{"compound": "cubic zirconium(IV) oxide", "method": "GGA-PBE", "calculated minimum vertical band gap [eV]": 3.745, "experiment": "ZrO2 (monoclinic, P21/c): smallest direct gap = 5.3 eV (electron energy loss spectroscopy)"}
{"compound": "lunar caustic (AgNO3)", "space_group": "R-3c, No. 167", "method": "HSE06@PBE", "calculated minimum vertical band gap [eV]": 3.632}
{"compound": "cubic spinel trigermanium tetranitride", "system": "uniaxial strain ∥ [001]: -1.5%", "method": "HSE06@PBE", "calculated minimum vertical band gap [eV]": 3.200}
{"compound": "Al4Te2SeS", "space_group": "P3m1", "system": "+3% biaxial strain in the (0001) plane", "method": "B3PW91", "calculated minimum vertical band gap [eV]": 1.914}
{"compound": "ordered WTe1.5S0.5", "system": "2D form", "method": "HSE", "calculated minimum vertical band gap [eV]": 1.776}
{"compound": "ordered RbSnCl1.5I1.5", "space_group": "Pmmm, No. 47", "method": "HSE06@PBE", "calculated minimum vertical band gap [eV]": 0.657}
{"compound": "KNbSe3", "space_group": "R3m, No. 160", "system": "at 1.5 gigapascals", "method": "WC", "remark": "doubtful: the gap is so narrow that the bands may be crossed or inverted", "calculated minimum vertical band gap [eV]": 0.629}
{"compound": "Ge2SSe", "space_group": "P21/m", "system": "-1.6% uniaxial strain along [100]", "method": "HSE06@PBE", "calculated minimum vertical band gap [eV]": 1.485, "experiment": "unstrained Ge2SSe (alloy, Pnma): smallest direct gap = 1.38 eV (polarised absorption and photoreflectance)"}
{"compound": "In4Te2SeS", "system": "sheet", "method": "GGA-PBE", "calculated minimum vertical band gap [eV]": 0.979}
{"compound": "chromium sesquioxide (Cr2O3)", "space_group": "R-3c, No. 167", "system": "at 10 gigapascals", "method": "SCAN", "remark": "doubtful", "calculated minimum vertical band gap [eV]": 2.680, "experiment": "Cr2O3 (corundum, R-3c): smallest direct gap = 3.2 eV (film, 300 K, UV-Vis-IR absorption)"}
{"compound": "lead(II) titanate (PbTiO3)", "space_group": "P4mm, No. 99", "method": "PBE0", "calculated minimum vertical band gap [eV]": 3.840}
{"compound": "ZnBe2N2", "space_group": "P-3m1, No. 164", "method": "HSE06@PBE", "calculated minimum vertical band gap [eV]": 4.964}
{"compound": "aluminium monoxycarbide (Al2CO)", "space_group": "P-6m2, No. 187", "method": "MS2", "calculated minimum vertical band gap [eV]": 2.092}
{"compound": "ordered Sc0.6In0.2Al0.2N", "space_group": "Cm, No. 8", "system": "cell parameters taken from Sc3GaAlN5", "method": "GGA-PBEsol", "calculated minimum vertical band gap [eV]": 1.363}
{"compound": "zinc-blende InP", "space_group": "F-43m", "system": "-1% biaxial strain in the (001) plane", "method": "GGA-PBE", "calculated minimum vertical band gap [eV]": 0.697, "experiment": "unstrained InP (F-43m): band gap = 1.29 eV (298 K)"}
{"compound": "PbSrHfTiO6", "space_group": "Pmm2, No. 25", "method": "GW (G0W0 from PBE)", "calculated minimum vertical band gap [eV]": 4.518}
{"compound": "wurtzite SiGe", "space_group": "P63mc", "method": "GFN1-xTB (tight binding)", "calculated minimum vertical band gap [eV]": 1.044}
{"compound": "CsAu3Se2", "space_group": "P-3m1, No. 164", "system": "-2.25% biaxial strain in (10-10), no Poisson relaxation", "method": "HSE06@PBE", "calculated minimum vertical band gap [eV]": 2.212}
{"compound": "ordered KTa0.5Nb0.5O3", "space_group": "P4mm, No. 99", "method": "r²SCAN", "calculated minimum vertical band gap [eV]": 2.830}
{"compound": "ordered Mg0.25Cd0.25Zn0.5S", "space_group": "P3m1, No. 156", "method": "HSE06+D3(BJ)", "calculated minimum vertical band gap [eV]": 2.798}
{"compound": "cubic cesium cadmium tribromide", "system": "cell parameters taken from CsGeBr3", "method": "HSE", "calculated minimum vertical band gap [eV]": 2.310, "experiment": "unstrained CsCdBr3 (P63/mmc): optical gap = 4.1 eV (experimental value quoted from earlier work)"}
{"compound": "ScPb2BiO6", "space_group": "P4/mmm", "method": "WC", "remark": "doubtful: the gap is so narrow that the bands may be crossed or inverted", "calculated minimum vertical band gap [eV]": 0.137}
{"compound": "1T-stannic sulfide", "system": "+1% biaxial strain in (0001), no Poisson relaxation", "method": "GW (G0W0 from PBE)", "calculated minimum vertical band gap [eV]": 2.340, "experiment": "unstrained SnS2 (CdI2 type, P-3m1): smallest direct gap = 2.88 eV (single crystal, forbidden direct transitions, optical absorption)"}
{"compound": "Zn3S2Se", "space_group": "P3m1, No. 156", "system": "-1.5% isotropic strain within the (0001) plane", "method": "GGA-PBEsol", "calculated minimum vertical band gap [eV]": 1.480}